First-principles data

Ga3InN3Sb (P3m1)
functional: SCAN
D(E) averaged from about 0.2 eV below to about 0.2 eV above E_F: 0.141 states/eV per atom

NiFe (P-6m2), +1.5% shear strain between [1-100] and [0001]
functional: PBE
D(E) averaged from about 0.2 eV below to about 0.2 eV above E_F: 0.888 states/eV per atom
Fermi-surface average of v_F: 3.259 10⁵ m/s
spin polarisation of the electronic states near the Fermi level: -45.47 %
largest on-site spin moment: 2.438 μ_B
expt.: unstrained NiFe (alloy, Fm-3m): ordered moment = 2.6 μB (for Fe, neutron diffuse scattering)